Calculated properties

| crystal | symmetry | system | method | remark | result | measured |
|---|---|---|---|---|---|---|
| CeAuGe | P6₃mc, No. 186 | - | DFT-PBEsol | - | mean atomic volume 22 Å3/atom | volume = 22.79 Å³/atom (diffraction) |
| ordered AlSb₀.₅As₀.₅ | P4̄2₁m, No. 113 | superlattice, 2/2 stacking | EV93 | - | hole effective mass mh* harmonically averaged over directions 0.331 m0; median optical transition energy E_med 4.168 eV | - |
| NbAs | I4₁md, No. 109 | - | DFT-PBEsol | - | bulk modulus B0 177 GPa | bulk modulus = 179.6 GPa (tetragonal, powder, 300 K, high-pressure XRD) |
| TaNbMo6 | P4/mmm | 1 + 1 superlattice | DFT (LDA) | doubtful: it includes the strain energy of another functional's geometry | E_form -0.1 eV/atom | - |
| GaTeSiAs | - | sheet, two layers, turned 180°, Te over Si | r2SCAN+D3(BJ) | - | computed min. direct gap 1.067 eV | - |
| ordered AgBr₀.₅I₀.₅ | - | two-dimensional (2D) nanosheet | DFT (LDA) | - | computed Eg 1.5 eV | - |
| CdSSe2 | C2/m | - | revTPSS | doubtful: it includes the strain energy of another functional's geometry | E_form 0.0 eV/atom | - |
| YbPdPtPb | P4/mmm, No. 123 | superlattice, 3/3 stacking | TASK | - | optical reflectivity at a wavelength of 589 nm 69.79 %; n(589 nm) 1.848; absorption index k at 589 nm 4.045; n(193 nm) 1.207; absorption index k at 193 nm 1.716 | - |
| Hf3Ti3Te4Se2 | R32 | 1 + 1 superlattice | PBEsol+DMFT | - | highest long-lived on-site d-electron moment in the paramagnetic (PM) phase 0.104 μ_B; largest unscreened (instantaneous) d-shell local moment 1.685 μ_B; mass enhancement factor 1.162 | - |
| Lu₂MnNi₂ | Immm, No. 71 | - | PBEsol+DMFT | - | highest long-lived on-site d-electron moment in the paramagnetic (PM) phase 3.406 μ_B; largest unscreened (instantaneous) d-shell local moment 3.571 μ_B | - |
| Nb2Ru4TiAl | P4/mmm | 1 + 1 superlattice | WC | doubtful: the average over energy may be far from the value at the Fermi level itself, and can even change the other way | near-Fermi-level density of states (DOS, window half-width ≈ 0.4 eV) 0.706 states/eV per atom | - |
| Ti2CuAl2 | I4mm | - | MACE-MPA-0 (machine-learned potential) | - | E_form -0.3 eV/atom | - |
| Mn₂CoGa | F4̄3m, No. 216 | - | LAK | doubtful: the run may have ended in a false, metastable or unconverged electronic or spin state | net magnetic moment μ 2.1 μ_B/atom | saturation moment per atom = 0.505 μB (polycrystal, SQUID magnetometry at 5 K in 5 T) |
| Zr₄Co₄NiPd | Pmmm, No. 47 | superlattice, 1/1 stacking | DFT-r2SCAN | - | near-Fermi-level density of states (DOS, window half-width ≈ 0.4 eV) 0.973 states/eV per atom | - |
| TaCo3 | I4/mmm | - | DFT-PBEsol | - | near-Fermi-level density of states (DOS, window half-width ≈ 0.4 eV) 1.266 states/eV per atom | - |
| cubic perovskite BaNbO3 | Pm-3m | - | BEEF-vdW | - | near-Fermi-level density of states (DOS, window half-width ≈ 0.4 eV) 0.274 states/eV per atom | - |
| LaAuInGa2 | Imm2 | - | HISS | - | computed Eg 0.0 eV | - |
| BaSrMg₆Ag₄ | Pmmm, No. 47 | superlattice, 1/1 stacking | LDA (VWN) | - | near-Fermi-level density of states (DOS, window half-width ≈ 0.4 eV) 0.542 states/eV per atom | - |
| Co₆Al₅Ge | Cmmm, No. 65 | - | AM05 | doubtful: it includes the strain energy of another functional's geometry | E_form -0.6 eV/atom | - |
| Ca₂Pb₂AsP | P4mm, No. 99 | - | DFT-PBEsol | - | Debye temperature derived from elastic moduli 210.7 K | - |
| ordered Nb₃Te₀.₅S₀.₅ | Pm3̄, No. 200 | superlattice, 1/1 stacking | PET-OMAD-S (machine-learned potential) | - | E_form -0.2 eV/atom | - |
| YPdAsP | P4/nmm, No. 129 | - | DFT-PBEsol | - | mean atomic volume 18 Å3/atom | - |
| AgAuO₂ | P2/m, No. 10 | superlattice, 1/1 stacking | HSE06+D3(BJ) | - | computed Eg 0.5 eV | - |
| In2BPBi2 | I-4m2 | - | PET-OMAD-S (machine-learned potential) | - | E_form 0.3 eV/atom | - |